First-principles data

We ran DFT (PBEsol) on tetragonal tungsten disilicide (I4/mmm) (ε_biaxial = +2%, strain plane (001)) and found that its lattice constant a is 3.266 angstrom and its length of lattice vector c is 7.769 angstrom. When unstrained WSi2 (MoSi2 type, I4/mmm) is measured, a = 3.21 Å. We ran DFT (PBEsol) on Cs₂Pb₂Sn₂O₇ (P3̄) and found that its lattice constant a is 6.220 angstrom, its length of lattice vector c is 8.797 angstrom, its density is 5.801 g/cc, its average nearest-neighbor distance is 2.172 angstrom and its average nearest-neighbor distance around Cs (CN = 9) is 3.226 angstrom. When lithium indium diselenide (LiInSe₂) (Pna2₁) is calculated with r2SCAN meta-GGA, the lattice constant a is 7.260 angstrom, the b lattice parameter is 8.473 angstrom, the length of lattice vector c is 6.858 angstrom, the density is 4.404 g/cc, the average nearest-neighbor distance is 2.562 angstrom and the shortest interatomic distance d_min is 2.550 angstrom. Experimentally, it has a = 7.204, b = 8.428, c = 6.805 Å (powder XRD, on the paper's own axes) and a density of 4.47 g/cm³ (orthorhombic). When Ga2Al3As4Sb (R3m) is calculated with DFT (PBEsol), the lattice constant a is 4.080 angstrom, the length of lattice vector c is 50.06 angstrom, the density is 4.430 g/cc, the average nearest-neighbor distance is 2.473 angstrom and the shortest interatomic distance d_min is 2.453 angstrom. We ran DFT (PBEsol) on aluminum arsenide (AlAs) (Cmc2₁) (ε_biaxial = -1%, strain plane (101̄0)) and found that its lattice constant a is 3.971 angstrom, its b lattice parameter is 6.988 angstrom and its length of lattice vector c is 6.527 angstrom. When a P_S center (site 1 of 3) in Mo₄S₃Se₅ (P3m1) (1 out of 9) is calculated with PBE+D3(BJ), the lattice constant a is 3.235 angstrom, the length of lattice vector c is 24.79 angstrom, the avg. dopant–NN distance (3 neighbors) is 2.409 angstrom and the change in cell volume per atom is -0.444 %. We ran DFT (PBEsol) on Cd substituting for In (site 2 of 2) in InAlAs2 (R3m) (12.5% Cd) and found that its lattice constant a is 4.139 angstrom, its length of lattice vector c is 41.05 angstrom, its avg. dopant–NN distance (4 neighbors) is 2.592 angstrom and its change in cell volume per atom is -0.435 %. When Bi₃SbSeTe₅ (Pm) is calculated with PBE+D3(BJ), the lattice constant a is 7.473 angstrom, the b lattice parameter is 4.311 angstrom, the length of lattice vector c is 10.31 angstrom, the density is 7.550 g/cc, the average nearest-neighbor distance is 3.012 angstrom and the interaxial angle β in the conventional cell is 104.0 °. When a Ge_P center in zinc-blende gallium phosphide (Ge doping level: 25%) is calculated with DFT (PBEsol), the lattice constant a is 5.504 angstrom, the avg. dopant–NN distance (4 neighbors) is 2.417 angstrom and the change in cell volume per atom is 3.610 %. We ran DFT (PBEsol) on TaNbP2 (Imm2) and found that its lattice constant a is 3.307 angstrom, its b lattice parameter is 3.321 angstrom, its length of lattice vector c is 11.29 angstrom, its density is 8.992 g/cc, its average nearest-neighbor distance is 2.513 angstrom and its shortest interatomic distance d_min is 2.513 angstrom. When HfZrTi₄N₆ (C2/m) is calculated with r2SCAN meta-GGA, the lattice constant a is 15.93 angstrom, the b lattice parameter is 3.080 angstrom, the length of lattice vector c is 5.342 angstrom and the interaxial angle β in the conventional cell is 109.6 °. We ran DFT-LDA on MgAg (Pm-3m) and found that its lattice constant a is 3.240 angstrom, its density is 6.454 g/cc, its average nearest-neighbor distance is 2.806 angstrom and its shortest interatomic distance d_min is 2.806 angstrom. Measurements on it find a = 3.31 Å (β, cP2) and a density of 6.07 g/cm³ (beta', single crystal, 200 K). We ran DFT (PBE) on Ga₂AlP₂Sb (P3m1) and found that its lattice constant a is 4.068 angstrom and its length of lattice vector c is 10.00 angstrom. We ran r2SCAN meta-GGA on a N_C center (site 2 of 2) in 4H-silicon carbide (P6₃mc) (N doping level: 25%) and found that its lattice constant a is 3.077 angstrom, its length of lattice vector c is 9.918 angstrom, its avg. dopant–NN distance (4 neighbors) is 1.868 angstrom and its change in cell volume per atom is -1.610 %. When SrAu₂ (P6/mmm) is calculated with DFT (PBE), the lattice constant a is 4.800 angstrom and the length of lattice vector c is 3.937 angstrom. When CuInF₄ (C2/m) is calculated with DFT (PBEsol), the lattice constant a is 6.904 angstrom, the b lattice parameter is 7.327 angstrom and the length of lattice vector c is 3.351 angstrom. When beta-tin is calculated with DFT-LDA, the lattice constant a is 5.781 angstrom, the length of lattice vector c is 3.135 angstrom, the density is 7.526 g/cc, the average nearest-neighbor distance is 2.995 angstrom and the shortest interatomic distance d_min is 2.995 angstrom. Experimentally, it has a = 5.832, c = 3.181 Å and a density of 7.3 g/cm³ (white tin, 293 K). When ZrCuSiP (P4/nmm) is calculated with DFT (PBEsol), the lattice constant a is 3.563 angstrom and the length of lattice vector c is 9.359 angstrom. Experiment gives ZrCuSiP (P4/nmm) a = 3.566, c = 9.421 Å (powder X-ray diffraction). When Mn2Co2N (Cmmm) is calculated with DFT (PBEsol), the lattice constant a is 5.639 angstrom, the b lattice parameter is 6.387 angstrom and the length of lattice vector c is 2.753 angstrom. When InAlPSb (Pmm2) is calculated with DFT (PBEsol), the lattice constant a is 4.203 angstrom, the b lattice parameter is 4.271 angstrom and the length of lattice vector c is 6.012 angstrom. When Mn₃PtNi₈ (P4/mmm) is calculated with DFT (PBE), the lattice constant a is 3.630 angstrom and the length of lattice vector c is 10.77 angstrom. We ran PBE+D3(BJ) on BiSb₃Se₂Te₄ (Cm) and found that its lattice constant a is 19.77 angstrom, its b lattice parameter is 4.214 angstrom, its length of lattice vector c is 7.308 angstrom, its density is 6.829 g/cc, its average nearest-neighbor distance is 2.989 angstrom and its interaxial angle β in the conventional cell is 97.03 °. When VMoSTe₃ (P3m1) is calculated with rVV10, the lattice constant a is 3.515 angstrom and the length of lattice vector c is 13.60 angstrom. We ran DFT (PBE) on a P_Se center (site 1 of 2) in Ge₂SSe₃ (C2) (+2% (100) epitaxial strain ({001} in tetragonal indexing), dopant fraction 1/18) and found that its lattice constant a is 10.94 angstrom, its b lattice parameter is 6.189 angstrom, its length of lattice vector c is 6.064 angstrom, its avg. dopant–NN distance (2 neighbors) is 2.363 angstrom and its change in cell volume per atom is -0.285 %.